α-boron, +1.5% uniaxial strain along [11-20] | r2SCAN meta-GGA | εs: 9.2; vs lab value: unstrained B (phase not stated): static permittivity = 13 (at 0.5 MHz)
Ag5Au in Pmmm | DFT-LDA | ΔHf: -0.03 eV atom⁻¹
As2 Cs3 Ga3 H3 Sb1 in R3 | DFT (PBEsol) | effective mass of electrons: 0.07 m_0
TiPtHg in P4/nmm | r2SCAN meta-GGA (remark: without LO-TO splitting) | top zone-centre optical mode: 257 1/cm
Ir1 Ni1 W2 in Pmmm, on the lattice of W2IrPt | HSE06 hybrid DFT | calculated energy band gap: 0.00 eV
low cristobalite (silica), +2% biaxial strain in the (110) plane | HSE06 hybrid DFT | a-axis length: 5.123 Å | c-axis lattice parameter: 7.225 Å | volumetric mass density: 2.105 g/cm^3 | mean NN distance: 1.608 Å | shortest Si–neighbor distance in the first coordination shell: 1.608 Å | maximum first-shell bond length around silicon: 1.609 Å; vs lab value: unstrained SiO2 (P41212): a = 4.982, c = 6.963 Å (338 K, diffraction); unstrained SiO2 (low cristobalite, P41212): density = 2.3 g/cm³ (296 K)
Au3 Cu5 in Cmmm, at 3 GPa | BEEF-vdW | V/N: 14.4 A^3/atom
Ta3Si2 in P4/mbm | PET-OMat-S (machine-learned potential) | elastic stiffness constant C44: 131.6 GPa | largest normal-mode wavenumber at the simulation cell's Brillouin-zone center: 445.0 1/cm | Voigt-Reuss-Hill Poisson ratio ν_VRH: 0.270 | longitudinal sound velocity vl (polycrystalline): 5.324 km s⁻¹ | aggregate shear-wave velocity VS: 2.991 km s⁻¹ | Debye temperature derived from elastic moduli: 394.4 K